Crystal, Space group, System, Functional, Remark, Result, expt.
AgSb2SnTe5, No. 156, -, r²SCAN+rVV10, -, calculated band gap E_g 0.00 eV, -
H|Ge1Si1|Br at +1.5% strain with 20×10¹² holes per cm², -, -, "VASP (PBE, rigid bands)", -, bandgap Stark shift 2 meV, -
Br2S2Ta, No. 2, -, HSE06, -, calculated band gap E_g 2.40 eV, -
Mn(OH)2·2H2O, No. 12, -, r²SCAN+rVV10, -, formation energy -1.05 eV/atom, -
In2PPt8, No. 123, -, r2SCAN, -, formation energy -0.48 eV/atom, -
ZrNI, R-3m, (0001) surface, r²SCAN+rVV10, -, surface energy per unit area 0.14 J m⁻², -
HfO4Si, No. 141, -, r²SCAN+rVV10, -, cell volume per atom 10.7 Å3/atom, volume 10.73 Å³/atom (diffraction)
BaCaSb, I4/mmm, -, r²SCAN+rVV10, -, cell volume per atom 37.2 Å3/atom, -
Zn2P2S6, C2/m, -, optB86b-vdW, -, formation energy -0.45 eV/atom, -
CaCu5-type Cu5La(10-10), -, -, "learned potential, on a structure that it relaxed and DFT didn't", -, adsorption energy of atomic carbon with the structure optimized and evaluated by a machine-learning potential 2.52 eV, -
"(Ga, Sn)-codoped Ge (N_Ga = 10^20.45 cm⁻³, N_Sn = 10^20 cm⁻³, T_growth = 900 °C)", -, -, our DFT code (r²SCAN), an upper limit, log₁₀(compensating charge density/cm⁻³) 12, -
inverse perovskite LiSrH3, Pm-3m, -, DD-r²SCANH with spin-orbit coupling, -, minimum direct energy gap less the fundamental gap with the dielectric-dependent hybrid DD-r²SCANH 1.16 eV, -
OZn(100), No. 136, -, "learned potential, on a structure that it relaxed and DFT didn't", -, OH adsorption energy from relaxation with a machine-learned potential 2.30 eV, -
LaNaRuSi, No. 129, -, r²SCAN+rVV10, -, magnetization M 0.00 μ_B/atom, -
LuO8P2Sc, No. 119, -, r2SCAN, -, magnetization M 0.00 μ_B/atom, -
"2 × 10¹⁶ cm⁻³ doped, 0.65 µm thick Al3GaSb4 layer", -, -, VASP (PBE), -, breakdown voltage (BV) 15.5 V; log₁₀ J_tun at breakdown -5.88 A/cm²; electron ionization threshold E_th 2.31 eV; drift velocity of electrons at breakdown 0.549 10⁷ cm/s, -
AgAlSeS, I212121, -, r²SCAN+D4, -, density 4.53 g/cm³; E_hull (compound itself excluded from the hull) 4 meV/atom, -
Al18Ga18N36:(C–Ge), -, -, VASP (PBE+U), -, "level position in the gap, E_t − E_VBM 0.4860 eV; hole capture barrier 0.00226 eV; DLTS peak position 232 K; radiative electron trapping coefficient 3.43 10⁻¹³ cm³/s", -
BiCu3Se4Tl2, No. 2, -, HSE06, -, calculated band gap E_g 0.72 eV, -
"Pt/Rh(111), 100 °C", -, -, VASP (RPBE), -, centre of gravity of the d band -2.38 eV; minimum energy change for swapping with a second-layer atom 0.28 eV; ν(M–CO) of atop CO 481 cm-1; T_desorption 291 K; CO coverage θ 0.25 ML, -
CsS4Ti2, No. 166, -, PBE, -, cell volume per atom 25.3 Å3/atom, -
Al2Li6O8Ti, No. 2, -, r2SCAN, -, formation energy -2.73 eV/atom, -
CuNSTh, No. 129, -, r²SCAN+rVV10, -, density 8.52 g/cm³; E_hull (compound itself excluded from the hull) 31 meV/atom; crystal binding energy relative to isolated atoms 6.11 eV/atom, -
"SnS:Na ([Na] = 10^19.55 cm⁻³, growth temperature 300 °C, anion share 1)", -, -, VASP (PBEsol with hybrid band edges), -, log10 of the free hole concentration p in cm⁻³ 19.55; log₁₀(compensating charge density/cm⁻³) 12.5; dopant supersaturation -0.0415 eV, -
Al2TeO6, P42/mnm, -, PBE-1/2, -, lowest vertical gap relative to E_g with the PBE-1/2 self-energy correction 0.00 eV, -
C in Al34Ga6In8N48, -, -, HSE (32% exact exchange), -, ΔE vs. unstrained binaries 86 meV per cation, -
marcasite-type P2Ru, No. 58, -, r²SCAN+rVV10, -, magnetization M 0.00 μ_B/atom, -
MgPtSn, F-43m, -, r2SCAN, -, formation energy -0.73 eV/atom, -
Ba2CuIO2, No. 12, -, HSE06, -, calculated E_g^dir 3.72 eV, -
D023-ZrGa3, I4/mmm, (112) surface, r2SCAN, -, surface energy per unit area 1.28 J m⁻², -
BiClS, No. 11, -, r2SCAN, -, r2SCAN-calculated ε_inf 7.16, -
"BP doped to 10^19.2 cm⁻³ with beryllium, grown at 1100 °C in 10^−2 bar of hydrogen with the anion chemical potential a fraction 0.5 of the way from the anion-poor to the anion-rich limit, and subsequently annealed at 925 °C", -, -, VASP (PBEsol), -, log10 of the free hole concentration p in cm⁻³ 19.20; E_A − E_V 0.0710 eV; base-10 logarithm of the equilibrium solubility in cm⁻³ 19.55; dopant supersaturation -0.150 eV, -